| compound | symmetry | system | theory | volume [Å³ per atom] | lab value |
|---|---|---|---|---|---|
| indium bismuth antimonide In2BiSb | P-4m2 | - | DFT-HSE06 | 36.7 | - |
| magnesium lanthanum tantalum oxide Mg2LaTaO6 | R-3 | pressure: 7.5 GPa | PET-MAD-S 1.6 (machine-learned potential) | 12.3 | - |
| lanthanum germanide La5Ge4 | C2/m | - | DFT-PBEsol | 26.9 | La5Ge4 (Pnma): volume 28.46 Å³/atom (diffraction) |
| CsCl-type TaMo | - | - | HSE12s | 16.5 | - |
| La2C2N4ClF | Pm | - | DFT-PBEsol | 14.9 | - |
| barium calcium mercury phosphide BaCaHgP2 | Cmc2_1 | - | DFT-r2SCAN | 26.5 | - |
| V5Rh6Ni | Immm | - | DFT-PBEsol | 13.0 | - |
| SnCd3Se4 | I4/mmm | -3% biaxial strain in the (001) plane | PET-MAD-S 1.6 (machine-learned potential) | 23.0 | - |